Calculated properties

| Crystal | Symmetry | System | observed | Functional | Remark | Result |
|---|---|---|---|---|---|---|
| ordered Hf0.5Zr0.5As2 | Pmn21 | under biaxial strain of -3% in the (100) plane | - | revPBE | - | density of states within about 0.4 eV of the Fermi level 0.174 states/eV per atom; energy relative to the unstrained cell 23.74 meV/atom; mean in-plane stress, positive in tension -6.534 GPa |
| hexagonal YAlO3 | P63/mmc | -2.4% uniaxial strain along [1-100], other dimensions held | - | PBEsol | - | hole mass (harmonic mean over directions) 1.158 m_e; energy relative to the unstrained cell 6.058 meV/atom; uniaxial stress, positive in tension -6.731 GPa |
| WMo2Si6 | C222 | +2% uniaxial strain along [100], other dimensions held | - | PBEsol | without LO-TO splitting | top optical phonon 416 cm⁻¹ |
| InGaNSb | Pm | - | - | revTPSS | - | calculated band gap 0.0 eV |
| CdHgZnSe3 | Cm | - | - | PET-OMAD-S (machine-learned potential) | without LO-TO splitting | top optical phonon 211 cm⁻¹ |
| CsAgF3 perovskite | I4/mcm | uniaxially strained by +0.75% along [110] | unstrained CsAgF3 (I4/mcm): volume = 17.94 Å³/atom (diffraction) | PBE | - | volume 19 Å³ per atom |
| L10 TiGa | - | - | - | r2SCAN | - | elastic Debye temperature 469.0 K |
| LaScBr4Cl2 | Pm | uniaxially strained by +1.5% along [001] | - | HSEsol | - | calculated smallest direct gap 3.592 eV |
| PtPd2Ni3Si3 | Pm | under biaxial strain of +1% in the (001) plane | - | PBE | - | longest distance from Pd to its first shell of neighbours 2.981 Å; strain normal to the (001) plane -1.280 % |
| CaSrGe2O6 | P4/mmm | - | - | SevenNet-0 (machine-learned potential) | - | volume 11 Å³ per atom |
| matlockite (PbFCl) | P4/nmm | -2.25% biaxial strain in the (001) plane, other dimensions held | - | LDA | - | energy relative to the unstrained cell 10.17 meV/atom; mean in-plane stress, positive in tension -3.965 GPa |
| In2Ga3Sb3N8 | Pm | - | - | rSCAN | - | calculated band gap 0.2 eV |